Within SevenNet-l3i5 (machine-learned potential), Zr2Ti2Fe2As3 (Ima2) is found to have a volume of 15.8 Å3/atom.
Na$_{2}$Li$_{2}$SrP$_{2}$ (R$\bar{3}$m, No. 166) was studied in rSCAN, where its electron effective mass m* equals 0.41 m_e.
Within r²SCAN, C$_{4}$H$_{7}$I$_{2}$NSe$_{2}$ (Cc, No. 9) (remark: doubtful) is found to have a hole effective mass m$_{h}$* harmonically averaged over directions of 4.861 m_e.
Experiment gives MoF3 (Pm-3m) a volume of 14.81 Å³/atom (diffraction). MoF$_{3}$ (Pm$\bar{3}$m, No. 221) was studied in r²SCAN, where its volume equals 17.3 Å3/atom.
Pb6CdSnTe8 (P2/m) was studied in r²SCAN, where its calculated bandgap energy equals 0.46 eV.
Within r²SCAN, Sr$_{2}$Au$_{10}$AlGa (P$\bar{4}$m2, No. 115) is found to have a N(E) within ~0.4 eV of E$_{F}$ of 0.313 states/eV per atom.
Experimentally, unstrained TiPdGe (P-62m) has a volume of 15.52 Å³/atom (293 K, diffraction). TiPdGe (Pnma, No. 62) (-0.5% biaxial strain in the (100) plane) was studied in LDA, where its volume equals 14.7 Å3/atom.
Within MACE-MPA-0 (machine-learned potential), AlBiO3 (C2/m) is found to have an E$_{f}$ of -2.20 eV per atom.
Within PET-OMat-S (machine-learned potential), MnFe7 (I4/mmm) is found to have a modulus of rigidity (Hill average) of 82.21 GPa, a polycrystalline Young's modulus (Hill) of 207.9 GPa, a single-crystal elastic constant C11 of 269.4 GPa, a single-crystal elastic constant C12 of 62.27 GPa, a single-crystal elastic constant C13 of 109.5 GPa and a single-crystal elastic constant C33 of 223.8 GPa.
TiSi2-type RuAl$_{2}$ (+2% biaxial strain in the (001) plane) was studied in r²SCAN, where its volume equals 14.2 Å3/atom.
TiNiCo$_{2}$ (P4/mmm, No. 123) (at 7.5 GPa) was studied in PBEsol, where its magnetization M equals 0.38 μB/atom.
Within SevenNet-l3i5 (machine-learned potential), Rb$_{2}$CrCl$_{2}$Br$_{2}$ (I4/mmm, No. 139) (on the lattice of Rb2MgCl2Br2) is found to have a K$_{0}$ of 13 GPa.
Pd$_{5}$NiGe$_{4}$ (Pm, No. 6) (-0.75% uniaxial strain along [100]) was studied in HSE06, where its N(E) within ~0.2 eV of E$_{F}$ equals 0.144 states/eV per atom, its strain energy per atom equals 0.315 meV per atom and its tension-positive uniaxial stress equals -0.762 GPa.
RhPt$_{8}$ (I4/mmm, No. 139) (+1.5% uniaxial strain along [001], other dimensions held) was studied in HSEsol, where its calculated bandgap energy equals 0.00 eV.
RbLiTeBr$_{4}$Cl$_{2}$ (C2, No. 5) (on the lattice of CsLiTeBr4Cl2) was studied in LDA (remark: doubtful), where its hole effective mass m$_{h}$* harmonically averaged over directions equals 5.536 m_e.
Cs$_{2}$RbKCd$_{4}$Sb$_{4}$ (C2/m, No. 12) was studied in r²SCAN, where its smallest first-neighbour distance of cesium equals 4.065 Å and its d$_{max}$ from Cs to its first coordination shell equals 4.127 Å.